Q: What does PET-MAD-S 1.6 (machine-learned potential) give for Na2AuP (space group Cmcm)?
A: The cell volume per atom is 22 Å³ per atom.

Task: estimate the PBE result for TiAl3C3 (space group P63/mmc) (+2% biaxial strain in the (0001) plane, other dimensions held).
Answer: strain-induced change in total energy 13.03 meV per atom and mean in-plane stress σ_∥ (positive = tensile) 9.028 GPa

Task: estimate the GW (G₀W₀@PBE) result for C1 Si1 (space group P3m1) (+3% [0001] uniaxial strain, lateral dimensions fixed).
Answer: calculated energy band gap 2.5 eV
Experimentally, unstrained C1 Si1 (6H) has a band gap of 3.03 eV (indirect; same value listed for 0 K and room temperature).

Q: What does GFN1-xTB (tight binding) give for Ag3CuBr4 (space group R-3m)?
A: The second-order elastic constant C33 is 74.42 GPa and the second-order elastic constant C44 is 17.95 GPa.

Q: What does LDA give for Bi1 Co1 Cu1 Sn1 (space group P3m1)?
A: The calculated energy band gap is 0.0 eV.

Q: What does AM05 give for C2 Mo1 Si1 Ti2 (space group P-6m2)?
A: The cell volume per atom is 12 Å³ per atom.

Q: What does PW91 give for Ir3Ni5 (space group Cmm2)?
A: The mean density of states in a window of roughly ±0.2 eV centred on E_F is 1.591 states/eV per atom.

Q: What does PBEsol give for Ge1 Si1 (space group P6_3/mmc)?
A: The formation energy is 0.3 eV per atom.

Q: What does PBE give for Ge2 Se1 Sn2 Te3 (space group Cm) (-1.5% [001] uniaxial strain)?
A: The strain-induced change in total energy is 0.720 meV per atom and the uniaxial stress (tension positive) is -0.484 GPa.

Q: What does PBEsol give for CuInAsCl (space group I212121) (+3.6% biaxial strain in the (001) plane, other dimensions held)?
A: The strain-induced change in total energy is 17.33 meV per atom and the mean in-plane stress σ_∥ (positive = tensile) is 3.230 GPa.

Task: estimate the r2SCAN+D3(BJ) result for C5 Ge2 Si5 (space group Cm).
Answer: mean density of states in a window of roughly ±0.4 eV centred on E_F 0.119 states/eV per atom

Task: estimate the r2SCAN result for KSe4Cl (space group F-43m) (at 4.5 GPa).
Answer: mean density of states in a window of roughly ±0.2 eV centred on E_F 1.031 states/eV per atom

Task: estimate the PET-OMat-S (machine-learned potential) result for a 2D sheet of Sb1 Te2.
Answer: lowest ω_opt(Γ) (< 0 if imaginary) 92.46 cm^-1

Task: estimate the PBEsol result for Li2NbAsO6 (space group R3) (remark: doubtful).
Answer: directionally averaged hole effective mass (harmonic mean) 2.775 mₑ

Task: estimate the LDA result for C5 Ge3 Sn3 Ta5 (space group P3m1) (under 4 GPa pressure).
Answer: calculated energy band gap 0.0 eV

Task: estimate the MACE-MPA-0 (machine-learned potential) result for Bi1 K1 Nb2 O6 (space group Fm-3m).
Answer: K_0 157 GPa

Task: estimate the revPBE result for Ga1 N2 O8 Sc1 (space group P-4) (remark: doubtful).
Answer: directionally averaged hole effective mass (harmonic mean) 6.138 mₑ

Task: estimate the Stillinger-Weber (force field) result for Hg2 Te3 Zn1 (space group C2) (biaxial ε_∥ = +1%, (001) plane) (remark: doubtful: it relaxed to a cell whose proportions differ from the given one's by over 8%).
Answer: cell volume per atom 30 Å³ per atom

Task: estimate the PBE result for N5 Nb1 Ti4 (space group I4/m) (biaxial ε_∥ = -1.5%, (001) plane).
Answer: cell volume per atom 10 Å³ per atom

Q: What does PBEsol give for alpha-Mg3Bi2 (space group P-3m1)?
A: The K_0 is 40 GPa.
Experimentally, Mg3Bi2 (P-3m1) has a bulk modulus of 37 GPa (trigonal CaAl2Si2-type, 300 K, equation of state fit to powder XRD).

Q: What does r2SCAN give for Y2Sc2AlInP6 (space group P2/m)?
A: The average of the 6 shortest interatomic distances from the P site is 2.727 Å.

Q: What does PBEsol give for C3 Ge2 Si5 (space group R3m) (under 10 GPa pressure)?
A: The volume change is -6.686 %.

Q: What does PET-OMAD-S (machine-learned potential) give for Se1 Te2 Zn3 (space group I4/mmm)?
A: The K_0 is 69 GPa.

Task: estimate the PBE result for Nb2S5 (space group C2/m).
Answer: mean first-shell distance at the S site 2.329 Å

Q: What does LDA give for Hf2 S3 Te3 W1 (space group Cm) (remark: doubtful: it includes the strain energy of another functional's geometry)?
A: The formation energy is -0.9 eV per atom.

Q: What does PBEsol give for Mg1 Pd1 Zn1 (space group Imma) (lattice fixed to that of MgNiZn)?
A: The mean density of states in a window of roughly ±0.2 eV centred on E_F is 0.321 states/eV per atom.

Q: What does r2SCAN+rVV10 give for rock salt GeSe?
A: The isotropic aggregate V_P is 4.780 km s⁻¹, the speed of sound (shear waves, polycrystal) is 2.922 km s⁻¹ and the Θ_D (elastic) is 343.2 K.

Q: What does Stillinger-Weber (force field) give for Cd6 S2 Se3 Te1 (space group P31m)?
A: The K_0 is 54 GPa.

Q: What does LDA give for Se4 V1 W1 (space group P-6m2)?
A: The magnetization M is 0.1 μ_B/atom.

Task: estimate the PBE result for Mn3PdN antiperovskite (AFM, alternating (111) planes) (remark: doubtful).
Answer: cell volume per atom 12 Å³ per atom
Measurements on Mn3PdN (Pm-3m) find a volume of 12.60 Å³/atom (diffraction).

Q: What does SevenNet-0 (machine-learned potential) give for VTaCN (space group P3m1)?
A: The G_Hill is 90.63 GPa, the polycrystalline Young's modulus (Hill) is 246.0 GPa, the second-order elastic constant C11 is 432.0 GPa, the second-order elastic constant C12 is 206.6 GPa, the second-order elastic constant C13 is 166.7 GPa and the second-order elastic constant C33 is 669.1 GPa.

Q: What does AM05 give for Ag1 Al1 S2 (space group P3m1) (+1% [1-100] uniaxial strain) (remark: doubtful)?
A: The average electron effective mass is 0.37 mₑ.